DFT results

1. NbRu₂Al in P4/mmm, +2.4% uniaxial strain along [100]: DFT (LDA) electronic density of states near the Fermi level (within about 0.2 eV) 0.332 states/eV per atom
2. MoIr2B4 in Immm: DFT-PBE electronic density of states near the Fermi level (within about 0.2 eV) 0.257 states/eV per atom
3. Cr3Si-type Mo₃Al, -2.4% biaxial strain in the (001) plane: DFT-PBE electronic density of states near the Fermi level (within about 0.2 eV) 0.403 states/eV per atom
4. AlB2-type yttrium diboride, +0.75% uniaxial strain along [1-100]: optB88-vdW electronic density of states near the Fermi level (within about 0.2 eV) 0.310 states/eV per atom, mean magnitude of the group velocity on the Fermi surface 6.095 10⁵ m/s
5. Ga4NAs3 in Cmmm: DFT-PBE electronic density of states near the Fermi level (within about 0.2 eV) 0.452 states/eV per atom
6. Hf₃InN₄ in Pm3̄m: DFT-r2SCAN electronic density of states near the Fermi level (within about 0.2 eV) 0.294 states/eV per atom
7. zirconium nitride in P6₃/mmc: DFT-PBE electronic density of states near the Fermi level (within about 0.2 eV) 0.275 states/eV per atom, mean magnitude of the group velocity on the Fermi surface 4.580 10⁵ m/s, direction-averaged ωp 5.074 eV, Drude plasma frequency for light polarized in the basal plane 3.511 eV, unscreened plasma frequency along c 7.251 eV, (ρλ)_avg over directions 12.81 10⁻¹⁶ Ω m²; vs experimental value: ZrN (Fm-3m): plasma energy = 8.08 eV (film, Drude-Lorentz fit to a published dielectric function), plasma energy = 7.35 eV (film, 295 K, Drude-Lorentz fit to published optical spectra), plasma energy = 8.07 eV (film, 295 K, Drude-Lorentz fit to published optical spectra)
8. LaB6 in Pm-3m, +1.5% uniaxial strain along [001], other dimensions held: SCAN electronic density of states near the Fermi level (within about 0.2 eV) 0.127 states/eV per atom, strain energy per atom 3.338 meV/atom, uniaxial stress σ (positive in tension) 7.153 GPa
9. Ta₂Nb₃N₅ in P6̄m2: DFT-PBEsol electronic density of states near the Fermi level (within about 0.2 eV) 0.080 states/eV per atom
10. FePtPdNi in R3m, +2% biaxial strain in the (10-10) plane: DFT-PBEsol electronic density of states near the Fermi level (within about 0.2 eV) 1.019 states/eV per atom, mean magnitude of the group velocity on the Fermi surface 3.443 10⁵ m/s, spin polarization near the Fermi level -49.74 %, maximum spin magnetic moment on a single atom 2.857 μ_B, strain energy per atom 11.57 meV/atom, average of the two in-plane principal stresses (tension taken as positive) 6.893 GPa
11. Nb2Se5 in I4/mmm: vdW-DF-cx electronic density of states near the Fermi level (within about 0.2 eV) 0.525 states/eV per atom
12. Nb₃Co₃Ge₂Si in P6̄2m, -2% biaxial strain in the (10-10) plane: DFT (LDA) electronic density of states near the Fermi level (within about 0.2 eV) 0.902 states/eV per atom, maximum spin magnetic moment on a single atom 0.000 μ_B